Simulation summary

Task: estimate the r2SCAN+U result for Ra<sub>2</sub>CuO<sub>3</sub> [Immm, #71].
Answer: total magnetic moment per atom 0.0 μB/atom

Q: What does r2SCAN give for Y2Sc2Te3Se2S2 [P2/m]?
A: The phonon thermal conductivity κ<sub>ph</sub> in the direction where it is highest, from the Boltzmann equation with r2SCAN at 300 K is 3.68 W/mK.

Q: What does r2SCAN+rVV10 give for BaSi<sub>2</sub>PN<sub>5</sub> [P2<sub>1</sub>2<sub>1</sub>2<sub>1</sub>, #19]?
A: The bulk modulus K is 185 GPa.

Task: estimate the r2SCAN result for ZnAl<sub>3</sub>ZrN<sub>5</sub> [R3m, #160].
Answer: crystal density 4.57 g cm⁻³, signed distance to the hull of all other phases (positive above) 24 meV/atom and cohesion energy 5.59 eV atom⁻¹

Task: estimate the r2SCAN result for Be<sub>2</sub>SnSiP<sub>4</sub> [P-4m2, #115].
Answer: total magnetic moment per atom 0.0 μB/atom

Task: estimate the r2SCAN, with HSE06's ε∞ result for Gd2Hf4O11 [Cm].
Answer: ω<sub>max</sub>(Γ) with LO–TO splitting 737 1/cm

Task: estimate the r2SCAN+rVV10 result for In<sub>3</sub>Se<sub>4</sub> [R-3m, #166].
Answer: calculated energy band gap 0.0 eV
Experimentally, In3Se4 (phase not stated) has an optical gap of 0.55 eV (approximate, self-doped n-type).

Q: What does HSE06 give for Ti4WO11 [C2]?
A: The calculated energy band gap is 3.7 eV.

Q: What does r2SCAN+U give for TlYNi<sub>2</sub>O<sub>7</sub> [Imma, #74]?
A: The bulk modulus K is 206 GPa.

Q: What does r2SCAN give for CoTaN2 [R-3m]?
A: The crystal density is 11.12 g cm⁻³, the signed distance to the hull of all other phases (positive above) is 228 meV/atom and the cohesion energy is 6.19 eV atom⁻¹.

Task: estimate the r2SCAN+rVV10 result for Ag<sub>3</sub>AlTe<sub>3</sub> [C222<sub>1</sub>, #20].
Answer: enthalpy of formation -0.2 eV atom⁻¹

Q: What does HSE06+D3 give for CdGa<sub>4</sub>Sb<sub>4</sub>Se [R3m, #160]?
A: The total magnetic moment per atom is 0.0 μB/atom.

Task: estimate the an optimally tuned hybrid with spin-orbit coupling result for Zn2BeTe3 [Cmc21].
Answer: calculated energy band gap 2.8 eV

Task: estimate the r2SCAN result for HfSnO<sub>4</sub> [P2/c, #13].
Answer: ε<sub>∞</sub> (r2SCAN) 4.23

Task: estimate the r2SCAN+rVV10 result for the (312) surface of Ac2BiO2 [Cmce].
Answer: VBM depth below vacuum 3.1 eV

Q: What does r2SCAN give for Gd<sub>3</sub>Ga<sub>5</sub>O<sub>12</sub> (gadolinium gallium garnet) [Ia-3d, #230]?
A: The shear modulus is 87 GPa and the Young's modulus of elasticity is 223 GPa.
Experiment gives Gd3Ga5O12 (Ia-3d) a shear modulus of 88 GPa (garnet, single crystal, average from measured elastic constants, Brillouin scattering) and a Young's modulus of 226.2 GPa (garnet, 298 K, Hill average of single-crystal stiffnesses).

Task: estimate the r2SCAN+rVV10 result for Mg<sub>3</sub>Si(BO<sub>3</sub>)<sub>2</sub>(CO<sub>3</sub>)<sub>2</sub> [R-3, #148].
Answer: enthalpy of formation -2.5 eV atom⁻¹

Task: estimate the r2SCAN result for B1 yttrium mononitride.
Answer: volume per atom 15 Å³/atom
In the lab, YN (Fm-3m) shows a volume of 14.65 Å³/atom (diffraction).

Q: What does r2SCAN+rVV10 give for Ag<sub>4</sub>CuI<sub>5</sub> [C2/m, #12]?
A: The enthalpy of formation is -0.2 eV atom⁻¹.

Task: estimate the Boltzmann equation in r2SCAN+U result for zeta-V2O5 [C2/m] (temperature: 300).
Answer: mean fractional phonon linewidth ⟨Γ/ω⟩ at T = 300 K from r²SCAN+U 2.5 % and off-diagonal share of the phonon thermal conductivity at 300 K in an r2SCAN+U BTE calculation 9.82 %

Q: What does optB86b-vdW give for AuPbBi [P4/nmm, #129]?
A: The volume per atom is 26 Å³/atom.

Q: What does r2SCAN give for CuBe<sub>4</sub>Al [F-43m, #216]?
A: The shear modulus is 118 GPa and the Young's modulus of elasticity is 273 GPa.

Q: What does r2SCAN, from the Fermi surface give for Sb<sub>3</sub>Te<sub>4</sub> [R-3m, #166]?
A: The ⟨ω<sub>p</sub>⟩ (r2SCAN) is 5.47 eV.

Task: estimate the Eliashberg theory (on r2SCAN's linear response, with PBEsol's spin-orbit correction) result for Zr<sub>6</sub>AuIn [F4<sub>1</sub>32, #210] (spin-orbit: if heavy).
Answer: ξ<sub>0</sub> (clean limit) 927 nm and product λ⟨ω²⟩ of EPC constant and mean square phonon frequency in r2SCAN, with any SOC correction 103 meV²

Q: What does r2SCAN give for Cd<sub>3</sub>Sb<sub>2</sub>O<sub>8</sub>(112) [I4<sub>1</sub>/a, #88]?
A: The γ<sub>surf</sub> is 1.1 J/m^2.

Q: What does HSE06 give for TmCuTe<sub>2</sub> [P3m1, #156] (remark: 4f levels left out)?
A: The calculated energy band gap is 1.2 eV.

Task: estimate the r2SCAN+rVV10 result for ZnCN<sub>2</sub> (zinc cyanamide) [P4<sub>2</sub>/mmc, #131].
Answer: crystal density 3.44 g cm⁻³, signed distance to the hull of all other phases (positive above) 44 meV/atom and cohesion energy 4.87 eV atom⁻¹

Task: estimate the r2SCAN result for Na7BiMg2HgTeO12 [C2].
Answer: enthalpy of formation -1.7 eV atom⁻¹

Task: estimate the r2SCAN+U result for Cr4Ti5GeO18 [P-1].
Answer: volume per atom 10 Å³/atom

Task: estimate the r2SCAN with the coupling to phonons result for CuBe<sub>2</sub> [I4/mmm, #139] (spin-orbit: if heavy).
Answer: Sommerfeld coefficient γ (r2SCAN, SOC-corrected where applicable) 1.55 mJ/(mol K²)

Task: estimate the r2SCAN result for the (111) surface plane of VMoO<sub>5</sub> (vanadyl molybdate) [P4/n, #85] (remark: perhaps lowered by a distortion).
Answer: γ<sub>surf</sub> 0.2 J/m^2

Q: What does r2SCAN give for Dy<sub>6</sub>CdTiO<sub>12</sub>(021) [Cm, #8]?
A: The γ<sub>surf</sub> is 1.2 J/m^2.